DFT results

TiGeSi2O8 (space group Immm) by DFT (PBEsol) -> E_form -2.54 eV per atom
MgCdHg2S4 (space group P3m1) by r2SCAN meta-GGA -> E_form -0.73 eV per atom
YZrP2 (space group P4/mmm) by RPA@r²SCAN -> E_form -1.60 eV per atom
TaZr₂TiN₄ (space group Pmm2) by mBEEF (remark: doubtful: it includes the strain energy of another functional's geometry) -> E_form -1.57 eV per atom
Mn₃Al₂Sn (space group P3̄m1) by optB88-vdW (remark: doubtful: it includes the strain energy of another functional's geometry) -> E_form 0.08 eV per atom
Al₅B₂P₂Sb₅ (space group R3m) by mBEEF (remark: doubtful: it includes the strain energy of another functional's geometry) -> E_form 0.02 eV per atom
SrInF6 (space group Fm-3m) by DFT (PBEsol) -> E_form -2.58 eV per atom
Ni2In3 (space group P-3m1) by PET-OMat-S (machine-learned potential) -> E_form -0.17 eV per atom; vs expt.: formation enthalpy -103.6 kJ/mol, or -0.2147 eV/atom (298.15 K, experimental value quoted from Schmid)
TiPdGe (space group P6̄m2) by SevenNet-l3i5 (machine-learned potential) -> E_form -0.62 eV per atom
TiMoCo2 (space group Cmmm) by MACE-MPA-0 (machine-learned potential) -> E_form -0.12 eV per atom
CaLa2CuAl3Ge2 (space group Amm2) by r2SCAN meta-GGA -> E_form -0.61 eV per atom
Ta3Mo (space group Fm-3m) by PET-OMAD-S (machine-learned potential) -> E_form -0.06 eV per atom
PbSi₅ (space group C2/m) by HSE06 hybrid DFT -> E_form 0.19 eV per atom
Ag₄Pd₄Ge (space group I4/mmm) by r²SCAN+rVV10 -> E_form -0.10 eV per atom
CsZn₂GaSe₄ (space group I222) by TM -> E_form -0.64 eV per atom
BaSrCa₂Li (space group P4/mmm) by DFT (PBEsol) -> E_form 0.14 eV per atom
Cu₂Al₂STe₃ (space group C2) by DFT-LDA (remark: doubtful: it includes the strain energy of another functional's geometry) -> E_form -0.42 eV per atom
Li₂NaZnF₆ (space group Fm3̄m) by rMS-RPBEl -> E_form -2.00 eV per atom
ZnCd₂HgS₄ (space group P4̄2m) by rev-vdW-DF2 -> E_form -0.65 eV per atom
Mg₂ZrPt₃ (space group P4/mmm) by MACE-MPA-0 (machine-learned potential) -> E_form -0.90 eV per atom
HfTa₂S₅Se (space group P3m1) by HSE06+D3(BJ) -> E_form -1.37 eV per atom
Pt2IrAg (space group Pmmm) by vdW-DF3-opt2 -> E_form 0.14 eV per atom
SnPtS₂TeSe (space group C2/m) by r²SCAN+rVV10 (remark: doubtful: it includes the strain energy of another functional's geometry) -> E_form -0.47 eV per atom
Li₃SbSe₄ (space group P4̄3m) by PET-OMat-S (machine-learned potential) -> E_form -0.74 eV per atom
ordered W₀.₅Mo₀.₅Pt (space group Cmmm) by OFR2 -> E_form -0.23 eV per atom
Ca3SrO4 (space group Cmmm) by vdW-DF-cx (remark: doubtful: it includes the strain energy of another functional's geometry) -> E_form -3.23 eV per atom
CaCu₂GeS₄ (space group I222) by r2SCAN meta-GGA -> E_form -0.89 eV per atom
Cu₂SnSTeSe (space group P2₁) by vdW-DF-cx (remark: doubtful: it includes the strain energy of another functional's geometry) -> E_form -0.21 eV per atom
Al2Ga2GeAs2Se (space group C2) by HSE06 hybrid DFT -> E_form -0.47 eV per atom
Pb₂F₂ClBr (space group P4mm) by r2SCAN meta-GGA -> E_form -1.99 eV per atom
CsRbPb2Br6 (space group Pmn21) by PBEsol+D3 (remark: doubtful: it includes the strain energy of another functional's geometry) -> E_form -1.70 eV per atom
PtAu2 (space group I4/mmm) by rMS-RPBEl (remark: doubtful: it includes the strain energy of another functional's geometry) -> E_form 0.05 eV per atom